MnFeCo<sub>3</sub>Ni<sub>3</sub> (No. 65) by PBEsol+DMFT → largest lasting magnetic moment of any d shell in the paramagnetic regime 2.873 μ_B, maximum short-time (τ = 0) d-shell moment 3.222 μ_B
Ag<sub>2</sub>HgGeSeTe<sub>3</sub> (No. 39), Cm order with 42% unlike pairs by GGA-PBEsol → average volume per atom 29.8 Å^3/atom
Y2TiLi6 (P6/mmm) by MACE-MPA-0 (machine-learned potential) → formation enthalpy 0.28 eV/atom
gurimite (Ba<sub>3</sub>V<sub>2</sub>O<sub>8</sub>) by r2SCANh → theoretical lowest direct band-gap energy E<sub>dir</sub> 5.323 eV [measured: optical gap 4.0 eV (rhombohedral, fundamental absorption boundary, optical absorption)]
AlGa<sub>3</sub>P<sub>2</sub>As<sub>2</sub> (No. 8) by LDA → theoretical lowest direct band-gap energy E<sub>dir</sub> 1.283 eV
3R graphite (C), -0.75% uniaxial strain along [11-20] by vdW-DF2 → strain energy E<sub>s</sub> 1.625 meV per atom, σ (uniaxial, tension positive) -7.285 GPa
CrNi<sub>6</sub>Sb (No. 123), +0.8% uniaxial strain along [110] by PBEsol+DMFT → theoretical band-gap energy 0.00 eV
Cd<sub>4</sub>PbTe<sub>5</sub> (No. 166) by PET-OMat-S (machine-learned potential) → average volume per atom 30.1 Å^3/atom
WIr5 (Amm2) by r²SCAN → average volume per atom 14.5 Å^3/atom
Sc<sub>3</sub>As<sub>4</sub> (No. 220), on the lattice of U3As4 by HSEsol → theoretical band-gap energy 0.00 eV
CaAg2 (Imma), -1% biaxial strain in the (001) plane by r²SCAN → average volume per atom 22.9 Å^3/atom [measured: unstrained CaAg2 (Imma): volume 23.05 Å³/atom (diffraction)]
K<sub>5</sub>AgO<sub>2</sub>Te (No. 123) by r²SCAN → elastic tensor component C<sub>13</sub> 15.44 GPa, elastic tensor component C<sub>33</sub> 54.27 GPa, elastic tensor component C<sub>44</sub> 8.01 GPa, VRH Poisson's ratio 0.297, v<sub>L</sub> (polycrystal) 3.747 km/s, isotropic aggregate V<sub>S</sub> 2.015 km/s
In<sub>2</sub>SeS (No. 187), -1% biaxial strain in the (0001) plane by LDA → theoretical band-gap energy 0.64 eV
HfNb2Pd15Si3 (Cmmm), -1.6% uniaxial strain along [010] by r²SCAN → average DOS within approximately ±0.4 eV of the Fermi level 0.580 states/eV per atom, strain energy E<sub>s</sub> 2.777 meV per atom, σ (uniaxial, tension positive) -3.873 GPa
BSb (No. 136), +1.2% shear strain between [110] and [001] by HSE06 → mean NN distance 2.242 angstrom, minimum first-shell coordination distance d<sub>min</sub> of Sb 2.239 angstrom, longest Sb–X distance (X = first-shell neighbor) 2.292 angstrom
NaPrRuH6 (F-43m) by SCAN+rVV10 → average volume per atom 10.1 Å^3/atom